## Nb4BeC2 (P-3m1)
DFT (r2SCAN) results
average volume per atom: 13.3 Å3/atom

## ordered Mg0.2Hg0.8Te (I-4m2)
r²SCAN+rVV10 results
average volume per atom: 34.5 Å3/atom

## Sr6N3I2Br (P-3m1)
DFT (r2SCAN) results
average volume per atom: 26.2 Å3/atom

## Er2Ti2O5S2 (I4/mmm)
DFT (r2SCAN) results
average volume per atom: 14.6 Å3/atom

## CuBeGaSe3 (I-42d)
r²SCAN+rVV10 results
average volume per atom: 20.0 Å3/atom

## FeSiB (C2/m)
DFT (r2SCAN) results
average volume per atom: 10.0 Å3/atom

## Ba2Cu3O5 (Cmmm)
r²SCAN+U results
average volume per atom: 15.0 Å3/atom

## ordered Ga0.5Al0.5Sb (P-4m2)
hybrid DFT (HSE06) results
average volume per atom: 29.1 Å3/atom

## Li2BaMg2Ge2 (R-3m)
r²SCAN+rVV10 results
average volume per atom: 22.6 Å3/atom
experimental value: volume = 22.88 Å³/atom (298 K, diffraction)

## Mn3In2Cl8 (C2/m)
DFT (r2SCAN) results
average volume per atom: 28.1 Å3/atom

## K2AgRhI6 (P-3m1)
r²SCAN+rVV10 results
average volume per atom: 37.7 Å3/atom

## La3Cu2In3 (Cmcm)
DFT (r2SCAN) results
average volume per atom: 26.2 Å3/atom